[DFT-r2SCAN] BaRaSe2 in Pmmn, superlattice, 2/2 stacking: static k value = 12.5
[DFT-r2SCAN] zinc-blende AlN, -3% strain along [110], no Poisson relaxation: static k value = 7.8; vs expt.: AlN (F-43m): static permittivity 8.07 (film, from the ellipsometric dielectric function)
[DFT-PBEsol] PbMg2ZnSe4 in Pm: static k value = 12.1
[DFT-r2SCAN] Zn6SeTe5 in R3: static k value = 10.2
[DFT-r2SCAN] InNbO4 in Pnc2, (001) in-plane biaxial strain of +2.4%: static k value = 21.6
[DFT-r2SCAN] Rb2HfBr4I2 in C2/m, ε_[010] = -2.4%, uniaxial: static k value = 7.1
[DFT-PBEsol] MgBiS2Br in C2/m: static k value = 23.2
[DFT-r2SCAN] KTaF6 in Fm-3m: static k value = 3.4
[DFT-r2SCAN] Na4H4TeSSe2 in Cm: static k value = 8.5
[DFT-PBEsol] SrBaNBr in R-3m: static k value = 22.1
[DFT-r2SCAN] BeCd2ZnS4 in R3m, ε_[11-20] = -1.2%, uniaxial: static k value = 9.4
[DFT-r2SCAN] BeAl2Te3Se in P1, ε_[100] = +3%, uniaxial: static k value = 9.0
[DFT-PBEsol] ZnInAlS4 in I-4, -1.5% biaxial strain in the (100) plane: static k value = 9.0
[DFT-r2SCAN] MgTl2Cl4 in C2/m: static k value = 14.0
[DFT-r2SCAN] In2ZrF6 in C2/m, ε_[100] = -1%, uniaxial (remark: doubtful: the cell may not be fully relaxed): static k value = 22.5
[DFT-r2SCAN] Sr2SeH2 in I4/mmm: static k value = 12.2
[DFT-PBEsol] Ca2NI in P6_3/mmc, (10-10) in-plane biaxial strain of +3%: static k value = 16.8
[DFT-PBEsol] CaGa2TiO6 in R3: static k value = 19.0
[DFT-PBEsol] CaAl2Ge2O8 in P-3: static k value = 7.8
[DFT-PBEsol] NaHf2N3 in P-3m1: static k value = 30.9
[DFT-PBEsol] Cs3TeO4F in P-43m, (111) in-plane biaxial strain of +1.5%: static k value = 9.4
[DFT-PBEsol] ordered GaSe0.75S1.25 in P1, (001) in-plane biaxial strain of +1.2% (remark: doubtful): static k value = 12.7
[DFT-PBEsol] Ga2O3 in R-3: static k value = 14.4; vs expt.: Ga2O3 (C2/m): static permittivity 10.2 (approximate value)
[DFT-PBEsol] RbKS in P42/mmc: static k value = 6.5
[DFT-r2SCAN] Rb2PbZnF6 in Fm-3m: static k value = 14.5
[DFT-PBEsol] orthorhombic LaTaO4, (010) in-plane biaxial strain of -2.4%: static k value = 40.8; vs expt.: unstrained LaTaO4 (monoclinic P21/c): static permittivity 21.2 (ceramic, 300 K, infrared reflectivity fit)
[DFT-r2SCAN] MgV2O6 in C2/m, ε_[100] = -3.6%, uniaxial (remark: doubtful: a label or description may not fit the structure that was computed): static k value = 11.8
[DFT-r2SCAN] K3RbBeAs2 in R3m, keeping the K3RbBeP2 lattice: static k value = 7.3
[DFT-PBEsol] Ca2SnSe2S in Imm2 (remark: doubtful): static k value = 38.1
[DFT-PBEsol] BiSbO3 in Pna2_1, +3% strain along [100], no Poisson relaxation: static k value = 28.0
[DFT-PBEsol] MgLi2SiSe4 in I-42m: static k value = 7.6
[DFT-PBEsol] Ca4Po3Te in Pm-3m, +1.2% biaxial strain in the (001) plane (remark: doubtful): static k value = 14.1